DFT (r2SCAN) gives AlMgLiF6 (space group P-31c, #163) a K_0 of 100 GPa. DFT (r2SCAN) gives CoO2 (space group Pbcn) a K_0 of 264 GPa. DFT (r2SCAN) gives MnZrP (space group Pnma, #62) a K_0 of 159 GPa. DFT-PBE gives BeMgB (space group F-43m, #216) a K_0 of 95 GPa. DFT (r2SCAN) predicts that MnEuSi (space group P4/nmm, #129) has a K_0 of 52 GPa. DFT (r2SCAN) predicts that NbRbO3 (space group P4mm, #99) has a K_0 of 62 GPa. DFT (r2SCAN) predicts that Li2CuO2 (space group Immm) has a K_0 of 101 GPa. DFT (r2SCAN) gives Al4NbC4 (space group R3m, #160) (without spin polarization) a K_0 of 198 GPa. DFT (r2SCAN) predicts that TaOs2B6 (space group Cmcm) (no spin) has a K_0 of 321 GPa. DFT-PBE gives A15 W3Si a K_0 of 278 GPa. DFT (r2SCAN) gives GdNiP (space group I41md) a K_0 of 130 GPa. DFT (r2SCAN) gives Tc4Cu3O12 (space group Im-3, #204) a K_0 of 235 GPa. r2SCAN+U predicts that ramsdellite TiO2 (space group Pnma, #62) (without spin polarization) has a K_0 of 91 GPa. In the lab, TiO2 (Pnma) shows a bulk modulus of 309 GPa (quasi-hydrostatic compression in a laser-heated diamond anvil cell). DFT (r2SCAN) predicts that Co2SrGe2 (space group I4/mmm, #139) has a K_0 of 81 GPa. DFT (r2SCAN) gives Fe2ScSi2 (space group Pbcm, #57) (without spin polarization) a K_0 of 189 GPa. DFT (r2SCAN) predicts that Al4InNiSc (space group P4/mmm, #123) has a K_0 of 99 GPa. DFT (r2SCAN) predicts that ZrSbO3F3 (space group R3, #146) has a K_0 of 30 GPa. DFT (r2SCAN) gives BeGeAs2 (space group I-42d, #122) a K_0 of 77 GPa. DFT-PBE predicts that Be17Sc2 (space group R-3m, #166) has a K_0 of 114 GPa. r2SCAN+rVV10 gives PtK2As2 (space group Cmmm, #65) a K_0 of 30 GPa. DFT (r2SCAN) gives PbNi2Sc2 (space group Cmmm, #65) a K_0 of 93 GPa. DFT (r2SCAN) gives C14 Fe2Sc a K_0 of 113 GPa. DFT (r2SCAN) gives Al2Mn2MoSi4 (space group C222, #21) a K_0 of 194 GPa. r2SCAN+rVV10 predicts that In5RbS8 (space group C2/m, #12) has a K_0 of 48 GPa.